First-principles data

crystal; symmetry; lab value; theory; remark; cell volume per atom [A^3/atom]
FeRu2Ir8; Cm; -; PBEsol; not the ground state; 13.7
tetragonal YSeF (yttrium selenide fluoride); P4/nmm; YSeF (Pnma): volume = 21.28 Å³/atom (diffraction); HSE06; -; 17.6
monoclinic ordered Mg3Pd4Sb0.5As0.5; P2/m; -; PET-OMAD-S (machine-learned potential); -; 15.8
tetragonal Zr4TaC4; I4/m; -; r²SCAN; -; 14.0
tetragonal RaZnPF; P4/nmm; -; r²SCAN; -; 21.6
orthorhombic Ca2MgTe3; Immm; -; SevenNet-0 (machine-learned potential); -; 30.9
CaAgGa3; Fmm2; -; PET-MAD-S 1.6 (machine-learned potential); -; 20.1
La2CrO6; C2/c; volume = 14.26 Å³/atom (diffraction); PBEsol; -; 13.9
rhombohedral ordered In0.5GaAl0.5O3; R-3; -; SevenNet-l3i5 (machine-learned potential); -; 10.9
CsKAs2F8; C2; -; r²SCAN; -; 18.8
ZrPt6Ag; P4/mmm; -; PET-OMat-S (machine-learned potential); -; 16.3
TaAu5; C2/m; -; PET-MAD-S 1.6 (machine-learned potential); -; 17.7
L10 CoPt; P4/mmm; volume = 13.34 Å³/atom (diffraction); MEAM (force field); -; 13.5
monoclinic BaCoTe2O8; C2/m; -; HSE06; -; 16.8
V9Mo2; C2/m; -; PET-OMAD-S (machine-learned potential); -; 13.3
monoclinic Sc6AsP2Sb3; C2/m; -; PBEsol; -; 21.3
monoclinic AlGaSeSTe; Cc; -; WC; -; 26.6
orthorhombic Rb3Li3Zn2CdS6; F222; -; r²SCAN; -; 22.5
rhombohedral Ta2Cr2O11; R-3m; -; HSE06+D3; -; 14.6
Y5ScAs3Te3; Cm; -; HSE06; -; 26.1
tetragonal MgHfZn; P4/nmm; -; r²SCAN; -; 19.2
tetragonal CeCuOS; P4/nmm; volume = 16.06 Å³/atom (diffraction); r²SCAN; -; 16.3
tetragonal Zr2PdPtIn4; P4/mmm; -; PBEsol; -; 19.3
rhombohedral Ga2NAs; R3m; -; PET-OMAD-S (machine-learned potential); -; 16.6